ordered Sr$_{0.5}$Ca$_{0.5}$O [#141]
functional: MS2
conduction-band effective mass: 0.54 m_e

L21 HfPd$_2$Sn, under biaxial strain of +0.8% in the (001) plane
functional: r2SCAN+D3(BJ)+SOC
volume per atom: 17.3 Å^3/atom

LiCuHgSiS$_4$ [#82]
functional: DFT-r2SCAN
volumetric mass density: 4.471 g/cm^3
average nearest-neighbor distance: 2.249 Å
lattice parameter along the a axis: 5.494 Å
cell length c: 10.52 Å
average of the 4 shortest interatomic distances from the Li site: 2.403 Å

CuGaAl [#216]
functional: DFT-PBEsol
volume per atom: 15.5 Å^3/atom

Be$_3$Zn$_2$Te$_5$ [#160]
functional: DFT-r2SCAN
volumetric mass density: 5.282 g/cm^3
average nearest-neighbor distance: 2.496 Å
lattice parameter along the a axis: 4.132 Å
cell length c: 50.76 Å
average of the 4 shortest interatomic distances from the Te site: 2.535 Å

CdSe [P3121]
functional: HISS
remark: doubtful
calculated E$_g$^dir: 1.622 eV
measured: CdSe (P63mc): band gap = 1.75 eV (n-type)

AuCd5 [P-62m]
functional: DFT-HSE06
volume per atom: 20.5 Å^3/atom

BaSiF$_6$ [#166], uniaxially strained by +3% along [0001]
functional: DFT-HSE06
lattice parameter along the a axis: 7.205 Å
cell length c: 7.226 Å
volumetric mass density: 4.284 g/cm^3
average nearest-neighbor distance: 1.832 Å
shortest Ba–X distance (X in the first shell): 2.801 Å
distance from Ba to its farthest first-shell neighbor: 2.949 Å
measured: unstrained BaSiF6 (R-3m): a = 7.185, c = 7.01 Å (298 K, X-ray powder diffraction), density = 4.279 g/cm³ (288 K)

Ti2W2Co2CuPt [Fmmm]
functional: DFT-HSE06
volume per atom: 13.6 Å^3/atom

PdPtNi$_2$ [#123]
functional: EAM (force field)
G$_{VRH}$: 54.93 GPa
Young's modulus (Voigt–Reuss–Hill average): 150.9 GPa
elastic modulus C$_{11}$: 248.5 GPa
elastic modulus C$_{12}$: 166.1 GPa
elastic modulus C$_{13}$: 182.2 GPa
elastic modulus C$_{33}$: 225.2 GPa

Al$_2$TeSBr$_2$ [#2]
functional: optB88-vdW
bulk modulus B: 15 GPa

PNO$_2$F$_6$ [#65], P = 0.5 GPa
functional: SevenNet-0+D3(BJ) (machine-learned potential)
remark: without LO-TO splitting
maximum zone-center phonon frequency (no LO-TO splitting): 2470 cm^-1